Simulation summary

## HfZrTi2Ni4Ge4 [Pm]
r²SCAN results
volume: 16 Å³/atom

## PdGaAl [F-43m]
SevenNet-0 (machine-learned potential) results
shear modulus (Hill average): 14.50 GPa
Young's modulus (Hill average): 41.65 GPa
elastic constant C11: 119.4 GPa
elastic constant C12: 102.8 GPa
elastic constant C44: 21.04 GPa
Poisson's ratio (Hill average): 0.436

## MgCd3S3Se [P3m1], at 4 GPa
HSE03 results
theoretical band gap: 1.9 eV

## W2VSi2Ge [Cmmm], on the lattice of Ti2VSi2Ge
SG4 results
theoretical band gap: 0.0 eV

## Cr5Te [Cmmm], 8 GPa
r²SCAN results
lowest optical phonon at the zone centre (negative if imaginary): 75.54 cm⁻¹

## cubic Tl2SiF6
r²SCAN results
remark: without LO-TO splitting
highest zone-center phonon frequency: 721 cm-1
observed: highest zone-centre phonon = 690 cm⁻¹ (powder, ATR infrared spectroscopy)

## La2AlCd [Cmmm]
vdW-DF3-opt2 results
theoretical band gap: 0.0 eV

## In5AlAs3Bi3 [P3m1], -2% uniaxial strain along [11-20]
r²SCAN results
energy relative to the unstrained cell: 2.310 meV/atom
uniaxial stress, positive in tension: -1.120 GPa

## ordered Sr0.25Ca0.75S [P4/mmm], +1.5% [110] uniaxial strain, lateral dimensions fixed
r²SCAN+D3(BJ) results
static dielectric constant: 11

## Cu2In [Cmcm]
WC results
density of states within about 0.2 eV of the Fermi level: 0.275 states/eV per atom

## Au3In [Pm-3m]
vdW-DF results
density of states within about 0.2 eV of the Fermi level: 0.350 states/eV per atom
mean Fermi velocity: 11.08 10⁵ m/s

## Ba2Lu2O5 [P4/mmm]
r²SCAN+D4 results
formation energy: -3.4 eV/atom

## BeSnP2 [I-42d]
sX-LDA results
theoretical band gap: 1.3 eV

## MgCd3S2Te2 [Fmm2]
PBEsol results
remark: doubtful
mean electronic relative permittivity: 6.986
long-wavelength refractive index (mean over directions): 2.643

## Hf3N4 [C2/m], under biaxial strain of -2.25% in the (001) plane
HSE06 results
theoretical band gap: 1.7 eV
observed: unstrained Hf3N4 (I-43d): band gap = 2.05 eV (soft X-ray absorption and emission spectroscopy)

## ordered HgSe0.4Te0.6 [R3m]
LDA results
formation energy: -0.1 eV/atom

## ordered Si0.5Ge0.5 [R-3m], under biaxial strain of +2% in the (11-20) plane
PBEsol results
volume: 22 Å³/atom

## Sr2CaPd3Si6 [C2/m], lattice fixed to that of Sr2CaNi3Si6
SevenNet-0 (machine-learned potential) results
lowest optical phonon at the zone centre (negative if imaginary): 12.07 cm⁻¹

## BiN2F5 [Immm], under +1.2% shear between [010] and [100]
LDA results
remark: doubtful: it relaxed to a cell whose proportions differ from the given one's by over 8%
energy relative to the unstrained cell: -0.003 meV/atom
shear stress: 0.098 GPa

## HfNbTi2C4 [P2/m]
r²SCAN results
formation energy: -1.0 eV/atom

## Ba4FeCoO6 [C2/m]
HSE06 results
remark: doubtful
mean electron effective mass: 0.45 m_e

## TiNbCo4Al2 [Pmm2]
r²SCAN results
electron-phonon coupling constant λ: 0.393
electrons' mean free path at 300 K: 2.329 nm

## MgMn4Sn [F-43m]
AM05 results
density of states within about 0.4 eV of the Fermi level: 1.409 states/eV per atom

## Zr2MoPd [P4/mmm]
rev-vdW-DF2 results
density of states within about 0.2 eV of the Fermi level: 0.651 states/eV per atom
mean Fermi velocity: 3.669 10⁵ m/s

## CuPS [Pnma]
AM05 results
formation energy: -0.2 eV/atom

## BaNb2O6 [C2/m]
WC results
theoretical band gap: 3.5 eV
observed: BaNb2O6 (C2221): band gap = 3.77 eV (powder, diffuse reflectance)

## LaHgHfBi3 [P21/m]
HISS results
volume: 29 Å³/atom

## K2ScSbS4 [P2/m]
SevenNet-0+D3(BJ) (machine-learned potential) results
volume: 24 Å³/atom

## Sn4TiS4Se6 [P3m1], (0001) biaxial strain, ε∥ = +2.25%, ε⊥ = 0
SevenNet-l3i5+D3(BJ) (machine-learned potential) results
energy relative to the unstrained cell: 9.766 meV/atom
mean in-plane stress, positive in tension: 2.717 GPa

## Fe3GaAl2 [P4/mmm], under biaxial strain of -3.6% in the (001) plane
PBEsol+DMFT results
largest lasting moment of a d shell in the paramagnet: 0.675 μB
largest instantaneous moment of a d shell: 1.769 μB
mass enhancement of the quasiparticles: 1.822

## NbNiSi [Imma]
LDA results
density of states within about 0.2 eV of the Fermi level: 0.674 states/eV per atom

## Ti6Al2C [Fm-3m]
r²SCAN+D3(BJ) results
volume: 15 Å³/atom